DFT results

LDA gives HfTiSb in P4/nmm, tetragonal a volume of 19.1 Å³/atom.
r2SCAN gives Ag3Ge in Pm-3m, cubic a density of 9.479 g/cm³, a mean distance to the nearest neighbour of 2.906 Å, a lattice constant a of 4.110 Å and a mean distance from the Ag site to its 12 nearest neighbours of 2.906 Å.
r2SCAN gives Cs3KAu2AsP in Pm (-1% biaxial strain in the (001) plane) a lowest optical phonon at the zone centre (negative if imaginary) of 35.45 cm⁻¹.
vdW-DF-C09 predicts that TiNiCuAl in F-43m, cubic (under biaxial strain of -0.5% in the (001) plane) has a volume of 12.8 Å³/atom.
In experiments on AgGaSe2 (I-42d), the volume is 24.42 Å³/atom (diffraction). PET-OMAD-S (machine-learned potential) predicts that AgGaSe2 in Pmn21, orthorhombic has a volume of 24.7 Å³/atom.
HSE12 gives SnGe2 in P-3m1 (+1% biaxial strain in the (0001) plane) a calculated band gap of 0.00 eV.
SevenNet-l3i5 (machine-learned potential) predicts that SbVO4 in I41/amd, tetragonal (remark: without LO-TO splitting) has a highest zone-center phonon frequency of 827 cm-1.
r2SCAN gives Mg3Cu2Se5 in R-3m a volume of 19.1 Å³/atom.
PBEsol gives YTiZr in P3m1, trigonal (at the lattice parameters of YScZr) (remark: without LO-TO splitting) a highest zone-center phonon frequency of 183 cm-1.
PBEsol gives Ta2PdSi2 in Immm, orthorhombic a lowest optical phonon at the zone centre (negative if imaginary) of 77.59 cm⁻¹.
PBEsol gives C2GeSi9 in P3m1, trigonal a lowest optical phonon at the zone centre (negative if imaginary) of 64.13 cm⁻¹.
vdW-DF-cx predicts that CaZnO2 in P3121, trigonal has a volume of 13.8 Å³/atom.
r2SCAN predicts that YScPd2 in Fm-3m, cubic (remark: doubtful: two programs disagree under PBEsol) has an electron-phonon coupling constant λ of 0.401.
MACE-MPA-0 (machine-learned potential) gives Ca2PdZnP2 in P-6m2 a shear modulus (Hill average) of 27.79 GPa, a Young's modulus (Hill average) of 71.90 GPa, an elastic constant C11 of 133.0 GPa, an elastic constant C12 of 70.48 GPa, an elastic constant C13 of 30.74 GPa and an elastic constant C33 of 58.46 GPa.
r2SCAN gives TiV2MoS6 in R3, rhombohedral a density of 4.436 g/cm³, a mean distance to the nearest neighbour of 2.367 Å, a lattice constant a of 5.796 Å, a lattice constant c of 16.91 Å and a mean distance from the S site to its 4 nearest neighbours of 2.398 Å.
rVV10 gives WTa2S5Te in P3m1, trigonal a volume of 20.5 Å³/atom.
In experiments on unstrained WO3 (P21/c), the band gap is 2.72 eV. r2SCAN0 predicts that alpha-WO3 in P4/nmm, tetragonal (+3% [001]/[110] shear strain) has a calculated band gap of 2.79 eV.
HSE06 predicts that Ga4Al3NAs6 in R3m, rhombohedral has a calculated smallest direct gap of 0.339 eV and a hole mass (harmonic mean over directions) of 0.200 m_e.
r2SCAN predicts that SnPbInI7 in Cm, monoclinic has a density of 5.471 g/cm³, a mean distance to the nearest neighbour of 3.045 Å, a lattice constant a of 14.80 Å, a lattice constant b of 4.369 Å, a lattice constant c of 13.04 Å and a β of the conventional cell of 106.9 °.
GW (G₀W₀@HSE06) predicts that Ba4PbO5 in I4, tetragonal (under biaxial strain of +2% in the (001) plane) has a calculated smallest direct gap of 4.103 eV.
HSE06 gives TiGaSi in Cmcm, orthorhombic (-0.8% axial strain in the [010] direction) (remark: without LO-TO splitting) a highest zone-center phonon frequency of 401 cm-1.
r2SCAN predicts that Ag2HfI6 in R-3, rhombohedral has a calculated smallest direct gap of 1.780 eV.
N12 gives NaAg2InCl6 in R3 (-1.5% biaxial strain in the (0001) plane) a mean electronic relative permittivity of 3.428 and a long-wavelength refractive index (mean over directions) of 1.851.
HSE06+D3(BJ) gives TiPt2S6 in C2/m, monoclinic a volume of 18.5 Å³/atom.